{"formula": "silver plumbite", "sg": "#15", "case": "-1.5% equibiaxial strain in (001)", "xc": "PBE", "remark": "doubtful", "directional harmonic mean hole mass ⟨1/mh*⟩⁻¹ [m₀]": 1.031}
{"formula": "GeSi₂O₆", "sg": "#5", "case": "uniaxial ε_[001] = +1.5%, ε⊥ = 0", "xc": "r2SCAN", "remark": "doubtful", "directional harmonic mean hole mass ⟨1/mh*⟩⁻¹ [m₀]": 3.735}
{"formula": "TiSiC₂", "sg": "#186", "xc": "PET-OMAD-S (machine-learned potential)", "volume [Å3/atom]": 11.6}
{"formula": "Al₂NAs", "sg": "#160", "xc": "revPBE+D3(BJ)", "volume [Å3/atom]": 15.4}
{"formula": "Sr2InNbO6", "sg": "P4/mmm", "observed": "Sr2InNbO6 (P21/c): volume = 13.36 Å³/atom (diffraction)", "xc": "PBEsol", "volume [Å3/atom]": 13.7}
{"formula": "CoNiB", "sg": "#46", "case": "-0.5% equibiaxial strain in (001)", "xc": "PBE", "volume [Å3/atom]": 8.6}
{"formula": "trigonal Te", "sg": "P3121", "case": "-4.5% uniaxial strain along [1-100]", "observed": "unstrained Te (P3221): volume = 33.77 Å³/atom (diffraction)", "xc": "r2SCAN+D4", "volume [Å3/atom]": 34.2}
{"formula": "KLiTe₂", "sg": "#194", "case": "under 6 GPa", "xc": "PBEsol", "volume [Å3/atom]": 27.3}